First-principles data

K2TaVO6 (P4/mmm), same cell size and shape as K2TaNbO6 by PBE (remark: without LO-TO splitting) -> top optical phonon 629 cm-1
Sn2HfNbO6 (P4/mmm) by PBEsol (remark: without LO-TO splitting) -> top optical phonon 706 cm-1
SrBaHf2O6 (P4/mmm) by PBE (remark: without LO-TO splitting) -> top optical phonon 752 cm-1
La2ZnZr3O10 (I-4m2) by MACE-MPA-0 (machine-learned potential) (remark: without LO-TO splitting) -> top optical phonon 680 cm-1
Sr2TiHfO6 (P4mm) by LDA (remark: without LO-TO splitting) -> top optical phonon 851 cm-1
SnS2 (I-42d), +2.4% biaxial strain in the (001) plane by r²SCAN (remark: without LO-TO splitting) -> top optical phonon 359 cm-1; vs expt.: unstrained SnS2 (P-3m1): highest zone-centre phonon = 339 cm⁻¹ (single crystal, room-temperature far-infrared reflectivity)
trigonal Te (P3121), +0.5% (10-10) biaxial strain by PBE+D3(BJ) (remark: without LO-TO splitting) -> top optical phonon 126 cm-1; vs expt.: unstrained Te (P3221): highest zone-centre phonon = 141 cm⁻¹ (Raman at room temperature)
RbKSn2O3 (R-3m) by SevenNet-0+D3(BJ) (machine-learned potential) (remark: without LO-TO splitting) -> top optical phonon 610 cm-1